Formula, Symmetry, Case, Method, Remark, Result, observed
SrLaMgSbO6, P21, -, r2SCAN meta-GGA, -, energy of formation -2.87 eV/atom, -
Ni5Ag3ZnIn9Sn2, P3m1, -, r2SCAN meta-GGA, -, bulk modulus 92 GPa, -
triclinic Nb₁₂O₄₄Sn₇, "P1̄, no. 2", -, r2SCAN meta-GGA, -, energy above competing phases 27 meV/atom, -
monoclinic HfN₅Sc₅, "C2/m, no. 12", -, r2SCAN+rVV10, -, bulk modulus 196 GPa, -
orthorhombic barium orthosilicate, "Pnma, no. 62", -, HSE06 hybrid DFT, -, volume 16.0 Å³/atom, volume = 15.84 Å³/atom (diffraction)
(101̄) monoclinic LiMnPd₁₄S₁₆ surface, "C2, no. 5", -, r2SCAN meta-GGA, -, ionization energy 5.69 eV, -
(013) orthorhombic GeIn₂S₄ surface, "Imma, no. 74", -, r2SCAN+rVV10, -, surface energy 0.47 J/m2, -
tetragonal Ca₂O₃Sr, "I4/mmm, no. 139", -, r2SCAN meta-GGA, -, bulk modulus 106 GPa, -
cubic Al₃La₃O₁₂Y₂, "Ia3̄d, no. 230", -, r2SCAN meta-GGA, -, net moment 0.00 μB/atom, -
BaNb2O6, P4, -, r2SCAN meta-GGA, -, density 5.47 g/cm³; energy above competing phases 21 meV/atom; cohesive energy 6.65 eV/atom, BaNb2O6 (phase not stated): density = 5.44 g/cm³
tetragonal AgCd₄Li₃Rh₄Sn₄, "P4̄2m, no. 111", -, r2SCAN+rVV10, -, density 9.03 g/cm³; energy above competing phases 66 meV/atom; cohesive energy 3.48 eV/atom; states at Fermi level 0.40 per eV per atom, -
triclinic FO₅PW, "P1̄, no. 2", -, HSE06+D3, -, theoretical band gap 4.76 eV, -
tetragonal MgTe (magnesium telluride), "P4₂/mnm, no. 136", -, HSE06 hybrid DFT, -, theoretical least direct gap 3.29 eV; theoretical band gap with spin-orbit coupling 3.05 eV, MgTe (F-43m): band gap = 3.6 eV; MgTe (phase not stated): band gap = 3.6 eV
pyrochlore yttrium pyrogermanate, -, -, "r2SCAN for the defects, against the other code's G0W0 band edges", -, p-type doping limit above G0W0's valence-band top 1.83 eV; n-type doping limit below G0W0's conduction-band bottom 0.86 eV, -
orthorhombic O₇TaY₃, "C222₁, no. 20", -, r2SCAN meta-GGA, -, hole self-trapping energy 0.67 eV; depth of the self-trapped hole's level 1.95 eV, -
orthorhombic BPd₃, "Pnma, no. 62", interstitial hydrogen, r2SCAN meta-GGA, -, binding energy of one added H atom -0.22 eV; volume that one added H atom takes up 2.4 Å³; change of the cell's net moment with one H atom added 0.00 μB, -
monoclinic AlN₂Tc, "C2, no. 5", -, r2SCAN meta-GGA, -, net moment 0.00 μB/atom, -
hexagonal B₁₆Mg₇Tm, "P6/mmm, no. 191", -, r2SCAN meta-GGA, 4f moments left out, net moment 0.00 μB/atom, -
hexagonal As₆KTe₂Th₃Y₄, "P6₃/mmc, no. 194", -, r2SCAN meta-GGA, -, volume 28.0 Å³/atom, -
(001) tetragonal Ba₂O₇Sr₂ surface, "P4/mmm, no. 123", -, "HSE06, as a correction to r2SCAN", the crystal distorts in a learned potential, ionisation energy by HSE06 at the most stable face 5.25 eV; electron affinity by HSE06 1.86 eV, -
ThO(CO3), Pmma, -, r2SCAN+rVV10, -, net moment 0.00 μB/atom, -
(011̄1) trigonal La₅O₁₂Y₃ surface, "P3m1, no. 156", -, r2SCAN meta-GGA, -, surface energy 0.95 J/m2, -
triclinic As₃InO₆, "P1̄, no. 2", germanium substituting for arsenic, "the study of a defect (r2SCAN+rVV10, against HSE06's band edges)", -, dopant's formation energy in mid-gap 1.04 eV, -
monoclinic Mg₂N₃U, "C2/m, no. 12", -, r2SCAN meta-GGA, -, volume 12.3 Å³/atom, -
triclinic O₄PbRb₄, "P1̄, no. 2", -, r2SCAN meta-GGA, -, shear modulus 12 GPa; Young's modulus 32 GPa, -
orthorhombic HfLa₂Te₅, "Pnma, no. 62", -, HSE06 hybrid DFT, -, theoretical least direct gap 0.88 eV; theoretical band gap with spin-orbit coupling 0.62 eV, -
(001) monoclinic BiKNiO₃ surface, "P2₁/m, no. 11", spin-paired calculation, r2SCAN meta-GGA, -, ionization energy 2.68 eV, -
La3Mg3Ni2Ga, P-62m, "(11-21) surface, no spin", DFT (PBEsol), -, surface energy 0.98 J/m2, -
monoclinic Ga₂La₄O₉, "P2₁/c, no. 14", -, HSE06 hybrid DFT, -, volume 16.3 Å³/atom, volume = 16.34 Å³/atom (diffraction)
monoclinic AlLiNb₂O₁₂Ta₂, "C2/m, no. 12", -, r2SCAN meta-GGA, -, energy of formation -2.98 eV/atom, -
ilmenite-type manganese metagermanate, "R3̄, no. 148", "ion: Cu, by: interstitial, directions: 1", a learned potential (on structures that it relaxed and DFT didn't), -, "migration barrier for interstitial Cu along the easiest path, by a learned potential 1.61 eV", -
monoclinic F₈Ga₃, "C2/m, no. 12", -, r2SCAN meta-GGA, -, net moment 0.00 μB/atom, -